Compound; Space group; System; Functional; Remark; Result; measured
SrLaI4; -; (001) film, about 9 Å thick, with Se for the outermost I; revPBE+D3(BJ); -; density of electronic states g(E) within roughly 0.2 eV on either side of the Fermi level 0.313 states/eV per atom; -
alpha-zirconium nitride bromide; -; sheet, 3 layers; PBE+D3(BJ); -; conduction band minimum below the vacuum level 4.57 eV; -
Ga3AlAs2Bi2; Cm; -; DFT-PBE; doubtful; "Hill shear modulus 27.71 GPa; polycrystalline Young's modulus (Hill) 69.59 GPa; ν (Hill average) 0.256; polycrystalline longitudinal sound velocity 3.780 km s⁻¹; shear sound speed (polycrystalline) 2.167 km s⁻¹; θD from elastic constants 235.2 K"; -
AlSb; F-43m; -; rSCAN; -; V/N 29.5 Å^3/atom; volume = 28.86 Å³/atom (diffraction)